Benchmark for YCoGa5 (P4/mmm)

Debye temperature: expt.: 407 K (HoCoGa5-type tetragonal, calorimetric, low-temperature heat capacity) | calculated: r²SCAN 382 K
Lattice constant c: expt.: 6.805 Å (HoCoGa5 type); 6.793 Å (HoCoGa5-type tetragonal, single crystal, 296 K, single-crystal X-ray diffraction) | calculated: r²SCAN 6.76 Å; PBE 6.835 Å; PBEsol 6.729 Å
Band gap: expt.: 0 eV (a metal, no gap) | calculated: BLYP 0.00 eV; r2SCAN+rVV10 0.00 eV; WC 0.00 eV; BEEF-vdW 0.00 eV; PBEsol+DMFT 0.00 eV; HSE06 0.00 eV; LDA (VWN) 0.00 eV; HISS 0.00 eV; PBE 0.00 eV; PBEsol 0.00 eV; MS2 0.00 eV; vdW-DF-cx 0.00 eV; LDA 0.00 eV; r²SCAN 0.00 eV